According to HSE, Cs2AuCuTeSe (space group Cm) (1 + 1 superlattice) has a mass per unit volume of 4.786 g/cm³, an avg. NN distance rNN of 2.832 Å, a unit cell dimension a of 16.25 Å, a b of 5.659 Å, a unit-cell parameter c of 5.531 Å and a conventional-cell β of 90.63 °.

At the r²SCAN level, Pt10SnPb (space group Pmma) (2 + 2 superlattice) shows a mass per unit volume of 19.40 g/cm³, an avg. NN distance rNN of 2.804 Å, a unit cell dimension a of 4.076 Å, a b of 3.982 Å, a unit-cell parameter c of 24.02 Å and an average distance from Sn to its 12 nearest neighbors of 2.825 Å.

At the r²SCAN level, Sc2Ag2Cu2InGa (space group P-4m2, tetragonal) (3/3 superlattice) shows a mass per unit volume of 7.591 g/cm³, an avg. NN distance rNN of 2.784 Å, a unit cell dimension a of 4.562 Å, a unit-cell parameter c of 19.47 Å, an average distance from In to its 8 nearest neighbors of 2.842 Å and an average distance from Ga to its 8 nearest neighbors of 2.757 Å.

At the r²SCAN level, Ti2MoRu4Ag (space group P4/mmm, tetragonal) shows a mass per unit volume of 9.859 g/cm³, an avg. NN distance rNN of 2.652 Å, a unit cell dimension a of 4.345 Å, a unit-cell parameter c of 6.278 Å and an average distance from Ti to its 8 nearest neighbors of 2.682 Å.

At the HSE level, KInAs (space group C2/m, monoclinic) shows a mass per unit volume of 4.041 g/cm³, an avg. NN distance rNN of 2.920 Å, a unit cell dimension a of 11.15 Å, a b of 4.344 Å, a unit-cell parameter c of 7.902 Å and a conventional-cell β of 100.7 °.

According to HSE, SrZrN2 (space group R-3m) has a mass per unit volume of 5.938 g/cm³, an avg. NN distance rNN of 2.361 Å, a unit cell dimension a of 3.363 Å, a unit-cell parameter c of 17.72 Å and an average distance from Zr to its 6 nearest neighbors of 2.271 Å. When it is measured, a = 3.373, c = 17.676 Å (powder X-ray diffraction).

According to GGA-PBEsol, Rh4Co2Al3Pt3 (space group Cmmm, orthorhombic) (2/2 superlattice) has a mass per unit volume of 12.40 g/cm³, an avg. NN distance rNN of 2.549 Å, a unit cell dimension a of 3.955 Å, a b of 11.85 Å, a unit-cell parameter c of 13.66 Å and an average distance from Al to its 8 nearest neighbors of 2.518 Å.

At the GGA-PBEsol level, Co2PtPdCuSi (space group P-4m2, tetragonal) (4/4 superlattice) shows a mass per unit volume of 10.19 g/cm³, an avg. NN distance rNN of 2.373 Å, a unit cell dimension a of 3.864 Å, a unit-cell parameter c of 22.31 Å, an average distance from Si to its 8 nearest neighbors of 2.360 Å and an average distance from Cu to its 8 nearest neighbors of 2.406 Å.

According to HSE, cubic BaZrO3 (space group Pm-3m, cubic) has a mass per unit volume of 6.229 g/cm³, an avg. NN distance rNN of 2.270 Å, a unit cell dimension a of 4.193 Å and an average distance from Zr to its 6 nearest neighbors of 2.097 Å. In experiments on BaZrO3 (Pm-3m), the density is 6.232 g/cm³ (perovskite type, X-ray cell volume) and a = 4.193 Å (cubic perovskite).

According to HSE, RbKBa2P2 (space group P-4m2, tetragonal) (2/2 superlattice) has a mass per unit volume of 3.346 g/cm³, an avg. NN distance rNN of 3.328 Å, a unit cell dimension a of 5.449 Å, a unit-cell parameter c of 15.41 Å, an average distance from K to its 4 nearest neighbors of 3.318 Å and an average distance from Rb to its 4 nearest neighbors of 3.356 Å.

According to HSE, Rb2K2ZnCdPbSn (space group Cm) (1 + 1 superlattice) has a mass per unit volume of 3.889 g/cm³, an avg. NN distance rNN of 3.257 Å, a unit cell dimension a of 8.606 Å, a b of 11.29 Å, a unit-cell parameter c of 6.617 Å and a conventional-cell β of 91.01 °.

At the r²SCAN level, Ta4VW (space group Pmmm, orthorhombic) (2/2 superlattice) shows a mass per unit volume of 15.69 g/cm³, an avg. NN distance rNN of 2.764 Å, a unit cell dimension a of 3.228 Å, a b of 9.773 Å, a unit-cell parameter c of 12.86 Å and an average distance from V to its 8 nearest neighbors of 2.754 Å.

According to r²SCAN, RuBC (space group P2_1/m, monoclinic) (2/2 superlattice) has a mass per unit volume of 7.702 g/cm³, an avg. NN distance rNN of 1.746 Å, a unit cell dimension a of 4.093 Å, a b of 4.342 Å, a unit-cell parameter c of 6.059 Å and a conventional-cell β of 97.06 °.

At the r²SCAN level, Ag6InSn (space group Cmmm, orthorhombic) (1/1 superlattice) shows a mass per unit volume of 9.823 g/cm³, an avg. NN distance rNN of 2.965 Å, a unit cell dimension a of 5.978 Å, a b of 8.343 Å, a unit-cell parameter c of 5.971 Å and an average distance from In to its 12 nearest neighbors of 2.971 Å.

At the r²SCAN level, Y10CP (space group R-3m) (2 + 2 superlattice) shows a mass per unit volume of 4.334 g/cm³, an avg. NN distance rNN of 3.102 Å, a unit cell dimension a of 3.680 Å, a unit-cell parameter c of 182.7 Å, an average distance from P to its 6 nearest neighbors of 2.706 Å and an average distance from C to its 6 nearest neighbors of 2.509 Å.

At the r²SCAN level, LaNbO4 (space group Cmc2_1, orthorhombic) shows a mass per unit volume of 5.991 g/cm³, an avg. NN distance rNN of 2.016 Å, a unit cell dimension a of 3.945 Å, a b of 14.64 Å, a unit-cell parameter c of 5.678 Å and an average distance from Nb to its 6 nearest neighbors of 1.995 Å. When LaNbO4 (monoclinic, C2/c) is measured, the density is 5.906 g/cm³ (powder, X-ray density, XRD unit cell).

According to r²SCAN, CaMgPN3 (space group Cm) (1 + 1 superlattice) has a mass per unit volume of 3.074 g/cm³, an avg. NN distance rNN of 1.837 Å, a unit cell dimension a of 5.963 Å, a b of 10.32 Å, a unit-cell parameter c of 4.824 Å and a conventional-cell β of 90.17 °.

According to r2SCAN+D3(BJ), ordered Hf0.5Ti0.5S2 (space group P-3m1, trigonal) (1/1 superlattice) has a mass per unit volume of 4.727 g/cm³, an avg. NN distance rNN of 2.482 Å, a unit cell dimension a of 3.528 Å, a unit-cell parameter c of 11.56 Å, an average distance from Hf to its 6 nearest neighbors of 2.518 Å and an average distance from Ti to its 6 nearest neighbors of 2.446 Å.

According to r2SCAN+D3(BJ), UAs2O6 (space group C2/m) has a mass per unit volume of 6.485 g/cm³, an avg. NN distance rNN of 1.789 Å, a unit cell dimension a of 12.95 Å, a b of 3.979 Å, a unit-cell parameter c of 4.923 Å and a conventional-cell β of 102.3 °.

According to r²SCAN, YScTa2Ir4Sb4 (space group P2_1, monoclinic) (2/2 superlattice) has a mass per unit volume of 11.58 g/cm³, an avg. NN distance rNN of 2.635 Å, a unit cell dimension a of 8.918 Å, a b of 6.303 Å, a unit-cell parameter c of 8.936 Å and a conventional-cell β of 90.02 °.

At the r²SCAN level, Zr6SnPb (space group P-6m2, hexagonal) (1/1 superlattice) shows a mass per unit volume of 8.018 g/cm³, an avg. NN distance rNN of 3.161 Å, a unit cell dimension a of 6.335 Å, a unit-cell parameter c of 5.203 Å, an average distance from Sn to its 12 nearest neighbors of 3.171 Å and an average distance from Pb to its 12 nearest neighbors of 3.174 Å.

According to r²SCAN, Zr3CuAuIn (space group Pmma, orthorhombic) (2/2 superlattice) has a mass per unit volume of 9.183 g/cm³, an avg. NN distance rNN of 2.901 Å, a unit cell dimension a of 4.388 Å, a b of 12.15 Å, a unit-cell parameter c of 8.802 Å and an average distance from Au to its 12 nearest neighbors of 3.004 Å.

At the r²SCAN level, PdPtTe2 (space group P-6m2, hexagonal) (2/2 superlattice) shows a mass per unit volume of 10.59 g/cm³, an avg. NN distance rNN of 2.801 Å, a unit cell dimension a of 4.199 Å, a unit-cell parameter c of 11.44 Å, an average distance from Pt to its 8 nearest neighbors of 2.820 Å and an average distance from Pd to its 8 nearest neighbors of 2.831 Å.

According to r²SCAN, TaW (space group Pm-3m) has a mass per unit volume of 17.96 g/cm³, an avg. NN distance rNN of 2.798 Å, a unit cell dimension a of 3.231 Å and an average distance from Ta to its 8 nearest neighbors of 2.798 Å.